When TiIrAl5 [P4/mmm] is calculated with DFT-PBEsol, the V/N is 16.0 Å^3/atom. We ran DFT-r2SCAN on LuSc3S4F4 [I4mm] (ε_biax = +2.25% in the (110) plane) and found that its V/N is 14.5 Å^3/atom. We ran rMS-RPBEl on SrMgCdInSn [C2] and found that its V/N is 28.2 Å^3/atom. We ran DFT (LDA) on Si5C2Ge3 [Cm] and found that its V/N is 15.5 Å^3/atom. We ran DFT (LDA) on TiRh2NiB [P4/mmm] and found that its V/N is 12.1 Å^3/atom. When BaCd2N2 [P-3m1] is calculated with DFT-r2SCAN, the V/N is 17.9 Å^3/atom. When MgPdInSn [P3m1] is calculated with SOGGA, the V/N is 22.3 Å^3/atom. We ran vdW-DF-cx on Mg4S3Te [Cm] and found that its V/N is 25.8 Å^3/atom. We ran r²SCAN+rVV10 on SnSTe [C2/m] (-1.6% biaxial strain in the (100) plane) and found that its V/N is 28.3 Å^3/atom. We ran DFT-r2SCAN on FrBaF3 [R3c] and found that its V/N is 25.4 Å^3/atom. We ran DFT-PBEsol on MgLu2Zn [P4/mmm] and found that its V/N is 22.6 Å^3/atom. When Ca3Te2Se [Immm] is calculated with DFT-HSE06, the V/N is 30.4 Å^3/atom. We ran DFT-r2SCAN on CSi9 [I-4] and found that its V/N is 17.6 Å^3/atom. We ran DFT-PBEsol on BaAg2S2 [I41/amd] and found that its V/N is 25.6 Å^3/atom. Experimentally, BaAg2S2 (P-3m1) has a volume of 23.97 Å³/atom (diffraction). We ran DFT-PBEsol on RuPdGa2 [Fm-3m] and found that its V/N is 13.7 Å^3/atom. We ran PET-OMat-S (machine-learned potential) on AuInSb2 [P4/mmm] and found that its V/N is 25.8 Å^3/atom.